Simulation summary

formula, symmetry, case, method, calculated VBM–CBM gap [eV], observed
Sr3BiO6, R-3, -0.5% uniaxial strain along [0001], GGA-PBEsol, 0.0, -
La2MnZnAs2S2, "P-4m2, no. 115", -, HSE, 0.8, -
YScO4 (yttrium scandium oxide), "Cm, no. 8", +0.5% biaxial strain in the (001) plane, r²SCAN, 4.0, -
Pt3PdSe8 (platinum palladium selenide), "R-3m, no. 166", +1.8% shear strain between [11-20] and [0001], vdW-DF-cx, 0.0, -
Cd2Hg2ZnSe3S2, "Cm, no. 8", -, TPSSh, 0.8, -
V2TiS4Se2, "P3m1, no. 156", on the lattice of V2CrS4Se2, PBEsol+DMFT, 0.0, -
HfV6P4 (hafnium vanadium phosphide), "P-6m2, no. 187", on the lattice of HfCr6P4, vdW-DF3-opt1, 0.0, -
tungsten disulfide, "P-6m2, no. 187", -, r2SCAN+D3(BJ), 1.2, "WS2 (P-6m2): optical gap = 2.02 eV (film, 1 layer, photoluminescence band centre)"
TaNb3Pt2Si4 (tantalum niobium platinum silicide), "Cm, no. 8", on the lattice of TaNb3Ni2Si4, HSE, 0.0, -
CaIn2SiO6, "Cc, no. 9", -, HSE, 3.8, -
C18H14O2Se2, "P-1, no. 2", on the lattice of C18H14O2S2, HSE06+D3(BJ), 1.1, -
Eu2CN2Cl2, "C2/m, no. 12", -, DD-r2SCANH, 2.6, -